First-principles data

Within DFT-r2SCAN, trigonal Ru3AlSn2 intermetallic in P-3m1 is found to have a net magnetic moment μ of 0.0 Bohr magnetons per atom.
monoclinic CoGeO3(OH) in Pm (ISPIN = 1) was studied in DFT-r2SCAN, where its average volume per atom equals 8 Å^3/atom.
tetragonal CaBiO2Br in I4mm was studied in DFT-HSE06, where its computed band gap Eg equals 3.2 eV.
Within DFT-r2SCAN, rhombohedral Zn2VMoO6 (zinc vanadium molybdenum oxide) in R3 is found to have an average volume per atom of 10 Å^3/atom.
Within DFT-r2SCAN, orthorhombic LaFeNi4 intermetallic in Cmmm is found to have a net magnetic moment μ of 0.7 Bohr magnetons per atom.
triclinic Sr2ZrCl8 (strontium zirconium chloride) in P-1 was studied in DFT-r2SCAN, where its net magnetic moment μ equals 0.0 Bohr magnetons per atom.
orthorhombic ThIrGe (thorium iridium germanide) in Pnma was studied in DFT-r2SCAN, where its net magnetic moment μ equals 0.0 Bohr magnetons per atom.
rhombohedral Li11Bi2I5 (lithium bismuth iodide) in R3m was studied in r2SCAN+rVV10, where its average volume per atom equals 28 Å^3/atom.
Within PBEsol ΔSCF estimate, fluorite-type SrF2 is found to have an estimated EC − E_5d(Ce³⁺) of 0.87 eV.
orthorhombic Li7N2F in Cmmm was studied in DFT-r2SCAN, where its average volume per atom equals 10 Å^3/atom.
Within an optimally tuned hybrid with spin-orbit coupling, CsBeF3 in Cmc21 is found to have a computed band gap Eg of 12.3 eV.
Within DFT-r2SCAN, tetragonal ZrTi2AuN (zirconium titanium gold nitride) in P4/mmm is found to have a largest atom-resolved magnetic moment of 0.38 μB, a saturation magnetisation μ_0M_s of 0.00 T, a magnitude of the spin polarization at the Fermi level of 0.0 % and a ferromagnetic stabilization energy relative to the lowest competing magnetic order of -9.2 meV per magnetic atom.
rhombohedral SrLu2HfO6 (strontium lutetium hafnium oxide) in R3 was studied in DFT-HSE06, where its computed band gap Eg equals 6.1 eV.
cubic Cs19K5Sn24 intermetallic in F-43m was studied in DFT-r2SCAN, where its theoretical density equals 3.58 g/cc, its decomposition energy ΔEd (compound minus competing phases) equals 141 meV per atom and its energy of cohesion equals 2.24 eV/atom.
Within r2SCAN+D4, triclinic PCl4 in P1 is found to have a net magnetic moment μ of 0.0 Bohr magnetons per atom.
Within DFT-r2SCAN, monoclinic B4CO4 in Cc is found to have a shear modulus of 230.3 GPa and a Young's modulus of elasticity of 537 GPa.
trigonal Mg3AsP in P-3m1 was studied in DFT-HSE06, where its computed Eg^dir equals 2.17 eV.
Rb2Ba2GaBi3 in Pm was studied in DFT-r2SCAN, where its net magnetic moment μ equals 0.0 Bohr magnetons per atom.
trigonal HfIrGe (hafnium iridium germanide) in P31m was studied in DFT-r2SCAN, where its average volume per atom equals 16 Å^3/atom.
TiGe2O6 in P42/mnm was studied in DFT-r2SCAN, where its net magnetic moment μ equals 0.0 Bohr magnetons per atom.
Within DFT-r2SCAN, triclinic Sr2Ge5N8 in P1 is found to have a computed Eg^dir of 2.88 eV.
trigonal MgAu3Ga2 intermetallic in P-3m1 was studied in DFT-PBE, where its theoretical density equals 11.69 g/cc, its decomposition energy ΔEd (compound minus competing phases) equals 77 meV per atom, its energy of cohesion equals 2.94 eV/atom and its electronic density of states at the Fermi level N(EF) equals 0.28 per eV per atom.
Within DFT-PBE, Ca2LuNbO6 in P21/c is found to have an average volume per atom of 13 Å^3/atom.
Within DFT-HSE06, MgMn2N2 in C2/m is found to have a computed band gap Eg of 0.0 eV.
hexagonal MoCl3 (molybdenum chloride) in P63/mcm was studied in r2SCAN+rVV10, where its average volume per atom equals 26 Å^3/atom. Experiment gives MoCl3 (C2/c) a volume of 22.32 Å³/atom (diffraction).
Within DFT-r2SCAN, MgCd2Tl in Fm-3m is found to have a theoretical density of 7.78 g/cc, a decomposition energy ΔEd (compound minus competing phases) of 154 meV per atom, an energy of cohesion of 1.38 eV/atom and an electronic density of states at the Fermi level N(EF) of 0.47 per eV per atom.
cubic BaSrZnWO6 in F-43m was studied in DFT-r2SCAN, where its average volume per atom equals 13 Å^3/atom.
rhombohedral KAu3S2 (potassium gold sulfide) in R-3m was studied in DFT-HSE06, where its computed Eg^dir equals 1.97 eV.
Within DFT-r2SCAN, orthorhombic PdAu2Bi3 intermetallic in Cmcm is found to have an average volume per atom of 24 Å^3/atom.
orthorhombic Lu3Ir2Ge3 (lutetium iridium germanide) in Cmcm was studied in DFT-r2SCAN, where its average volume per atom equals 19 Å^3/atom. Experiment gives Lu3Ir2Ge3 (Cmcm) a volume of 19.00 Å³/atom (diffraction).
orthorhombic CaSc2ThO6 (calcium scandium thorium oxide) in Pmn21 was studied in DFT-r2SCAN, where its theoretical density equals 5.94 g/cc, its decomposition energy ΔEd (compound minus competing phases) equals 56 meV per atom and its energy of cohesion equals 7.10 eV/atom.
Within DFT-r2SCAN, orthorhombic CuTaS3 (copper tantalum sulfide) in Pnma is found to have a net magnetic moment μ of 0.0 Bohr magnetons per atom.